optPBE-vdW gives Cd2HgSeTe2 (space group C2) a theoretical minimum direct energy gap of 0.624 eV.

HSE06 predicts that chalcopyrite ZnGeSb2 (space group I-42d) has a cell volume per atom of 28.6 Å³ per atom.

PET-OMat-S+D3(BJ) (machine-learned potential) gives cubic KCsSe (space group #216) a polycrystalline shear modulus in the Voigt-Reuss-Hill approximation of 4.79 GPa, a VRH-averaged elastic modulus E of 12.96 GPa, an elastic stiffness coefficient c11 of 24.88 GPa, an elastic stiffness coefficient c12 of 9.63 GPa, an elastic stiffness coefficient c44 of 3.48 GPa and an isotropic Poisson ratio (VRH) of 0.353.

In the lab, HgTe (F-43m) shows a volume of 33.50 Å³/atom (diffraction). PET-MAD-S 1.6 (machine-learned potential) gives cubic HgTe (space group #216) a cell volume per atom of 35.6 Å³ per atom.